First-principles data

CsI2 (space group C2/m)
functional: AM05
theoretical bandgap energy: 1.7 eV

Ti5In4Ga(110) slab (space group P4/mmm), 8.3 Å thin film
functional: DFT-PBEsol
theoretical bandgap energy: 0.0 eV

RhCo5Ni2 (space group Pmmn)
functional: vdW-DF2
theoretical bandgap energy: 0.0 eV

TaNb2Mo3 (space group P4/mmm), (101) surface, 12.1 Å film
functional: DFT-r2SCAN
theoretical bandgap energy: 0.0 eV

TaRu3 (space group P6_3/mmc)
functional: SOGGA
theoretical bandgap energy: 0.0 eV

AgCl(11-20) slab (space group R3m), 6.3 Å thin film
functional: DFT-HSE06
theoretical bandgap energy: 3.3 eV
lab value: bulk AgCl (phase not stated): band gap 3.3 eV (single crystal, 4.2 K, indirect)

Ni2PtF8(100) slab (space group C2/m), 9.2 Å thin film
functional: HISS
remark: not the ground state
theoretical bandgap energy: 5.1 eV

Cs3BAs2 (space group C2/c), (110) surface, 6.7 Å film
functional: DFT-r2SCAN
theoretical bandgap energy: 1.4 eV
lab value: bulk Cs3BAs2 (monoclinic): band gap 1.8 eV (single crystal)

Hf2ZnIn, (110) film, about 8 Å thick, with Mg for the outermost In
functional: DFT-HSE06
theoretical bandgap energy: 0.0 eV

MgRhZn, (001)-oriented film, thickness ≈ 14 Å, indices referred to the ordered cell, Ag substituted for the outermost Mg
functional: DFT-HSE06
theoretical bandgap energy: 0.0 eV

Sr2V2O7 (space group C2/m)
functional: DFT-HSE06
theoretical bandgap energy: 5.0 eV
lab value: Sr2V2O7 (P-1): band gap 2.97 eV (powder, UV-visible absorption edge)

Mg4Sn3GeN8 (space group P1)
functional: DFT-HSE06
theoretical bandgap energy: 2.7 eV

CsKO8Br2 (space group R-3m)
functional: DFT-r2SCAN
theoretical bandgap energy: 4.1 eV

TiMnSe4 (space group C2/m), 2D form, 2-layer slab
functional: DFT-HSE06
theoretical bandgap energy: 0.0 eV

Ca6HfSe2S6 (space group Fm-3m)
functional: DFT-HSE06
theoretical bandgap energy: 3.3 eV

Cu2SnS3(100) slab (space group Cmc2_1), 17.0 Å thin film
functional: DFT-HSE06
theoretical bandgap energy: 1.1 eV

In2Te5(II) (space group C2/c), sheet, 3 layers
functional: HSE12
theoretical bandgap energy: 1.5 eV

IrCo(10-11) slab (space group R-3m), 9.1 Å thin film
functional: HSE12
theoretical bandgap energy: 0.0 eV

stishovite (SiO2) (space group P42/mnm)
functional: HSE06@PBE
theoretical bandgap energy: 7.7 eV
lab value: optical gap 8.75 eV (single crystal, 290 K, optical absorption threshold)

WAs2(010) slab (space group Cmc2_1), 17.6 Å thin film
functional: rev-vdW-DF2
theoretical bandgap energy: 0.0 eV

Ge6SiC(010) slab (space group Cm), 7.5 Å thin film
functional: DFT-HSE06
theoretical bandgap energy: 0.5 eV

phenacite-type Li2WO4
functional: PBE0
theoretical bandgap energy: 7.6 eV
lab value: optical gap 3.5 eV (indirect allowed Tauc fit, UV-Vis Kubelka-Munk Tauc plot)

half-Heusler MnIrSn
functional: TM
theoretical bandgap energy: 0.0 eV

SrRuSi3(100) slab (space group I4mm), 6.3 Å thin film
functional: DFT-HSE06
theoretical bandgap energy: 0.0 eV